{"compound": "Zn2SeTe", "space_group": "Pmc21", "method": "PBE+D3(BJ)", "energy difference ΔE with respect to the P3m1 ordered configuration [meV per atom]": -13.06}
{"compound": "La2ScInO6", "space_group": "Fm-3m", "method": "r²SCAN", "remark": "doubtful", "harmonic mean of the directional hole effective masses [m0]": 0.812}
{"compound": "TaRuAlCo intermetallic", "space_group": "Pmmm, no. 47", "system": "fixed TaRuIrCo cell", "method": "LDA", "average DOS within approximately ±0.2 eV of the Fermi level [states/eV per atom]": 0.898, "mean carrier speed at the Fermi energy [10⁵ m/s]": 3.094, "maximum local spin moment [μB]": 0.000}
{"compound": "yttrium indium aluminum nitride (Y2In2AlN5)", "space_group": "R-3m, no. 166", "method": "PET-OMAD-S (machine-learned potential)", "atomic volume [Å³/atom]": 12.4}
{"compound": "ordered Ga0.75Al0.25N", "space_group": "Pm, no. 6", "system": "4 GPa", "method": "GGA-PBE", "theoretical minimum vertical band gap [eV]": 2.551, "experiment": "Ga0.75Al0.25N (alloy, P63mc): band gap 3.95 eV (film, 106 nm, 300 K, spectroscopic ellipsometry)"}
{"compound": "ordered WReS1.5Te2.5", "space_group": "Pm, no. 6", "method": "r2SCAN+rVV10", "average DOS within approximately ±0.4 eV of the Fermi level [states/eV per atom]": 0.366}
{"compound": "cubic titanium dihydride", "system": "-0.75% biaxial strain parallel to (110)", "method": "GGA-PBE", "D_calc [g cm⁻³]": 3.825, "⟨d_NN⟩ [Å]": 1.909, "shortest Ti nearest-neighbour distance [Å]": 1.909, "longest Ti–neighbour distance in the first coordination sphere [Å]": 1.924, "lattice strain perpendicular to the (110) planes [%]": 1.654, "experiment": "unstrained TiH2 (fcc, Fm-3m): density 3.752 g/cm³"}
{"compound": "titania(B)", "space_group": "C2/m, no. 12", "method": "GGA-PBEsol", "theoretical band-gap energy [eV]": 2.70, "experiment": "band gap 3.0 eV (TiO2 (B), n-type)"}
{"compound": "NaTaSO2", "space_group": "P4/mmm", "system": "+1% biaxial strain in the (110) plane", "method": "GW (G0W0@PBE)", "theoretical band-gap energy [eV]": 2.35}
{"compound": "Mg", "space_group": "Fm-3m", "method": "LDA", "atomic volume [Å³/atom]": 21.8, "experiment": "Mg (P63/mmc): volume 23.79 Å³/atom (diffraction)"}
{"compound": "Al3Ga2P3As2", "space_group": "R3m", "method": "GGA-PBEsol", "D_calc [g cm⁻³]": 3.612, "⟨d_NN⟩ [Å]": 2.384, "unit-cell parameter a [Å]": 3.919, "c-axis lattice parameter [Å]": 48.04, "⟨d⟩ from the Al site to its 4 NNs [Å]": 2.405}
{"compound": "2H-gallium(III) arsenide", "method": "GGA-PBEsol", "remark": "without LO-TO splitting", "highest-frequency Γ mode without LO–TO splitting [1/cm]": 264, "experiment": "GaAs (P63mc): highest zone-centre phonon 267 cm⁻¹ (nanostructure, Raman scattering at room temperature)"}
{"compound": "GeCSi6", "space_group": "R3, no. 146", "system": "-2% biaxial strain parallel to (0001)", "method": "r²SCAN", "theoretical band-gap energy [eV]": 0.00}
{"compound": "TiSi2O6", "space_group": "C222", "system": "at 3 GPa", "method": "GGA-PBEsol", "unit-cell parameter a [Å]": 5.105, "b-axis lattice constant [Å]": 9.310, "c-axis lattice parameter [Å]": 5.785, "D_calc [g cm⁻³]": 2.417, "⟨d_NN⟩ [Å]": 1.632, "⟨d⟩ from the Ti site to its 4 NNs [Å]": 1.788}
{"compound": "Fe2AsI", "space_group": "P-6m2, no. 187", "system": "fixed Fe2AsBr cell", "method": "GGA-PBE", "magnetization M [μ_B/atom]": 0.86}
{"compound": "titanium vanadium molybdenum sulfide (Ti2VMoS8)", "space_group": "P3m1, no. 156", "method": "GGA-PBE", "average DOS within approximately ±0.4 eV of the Fermi level [states/eV per atom]": 0.282, "spin polarization near the Fermi level [%]": -8.60, "maximum local spin moment [μB]": 1.043}